alpha-tin selenide | optB86b-vdW | unit cell dimension a: 11.590 Å | b-axis length: 4.187 Å | unit-cell edge length c: 4.455 Å; vs measured: a = 11.497, b = 4.151, c = 4.452 Å (powder XRD, on the paper's own axes)
α-calcium silicon nitride | r²SCAN | average volume per atom: 12.1 Å3/atom; vs measured: volume = 12.11 Å³/atom (150 K, diffraction)